Calculations on cubic boron phosphide with r2SCAN+rVV10 yield a bulk modulus K of 171 GPa. When it is measured, the bulk modulus is 173 GPa (zinc blende, elastic measurements).
With r2SCAN0, we obtain for FeOCl (iron oxychloride) [Pmmn] a bulk modulus K of 33 GPa. In the lab, it shows a bulk modulus of 45 GPa (FeOCl type, 6 K, XRD equation of state).
With revPBE+D3, we obtain for rock-salt europium telluride a bulk modulus K of 38 GPa. When EuTe (Fm-3m) is measured, the bulk modulus is 40 GPa (high-pressure compression).
With HSE06, we obtain for alpha-strontium phosphate a bulk modulus K of 89 GPa. Experiment gives Sr3(PO4)2 (R-3m) a bulk modulus of 89.5 GPa (powder, room-temperature synchrotron XRD in multianvil press to 20 GPa).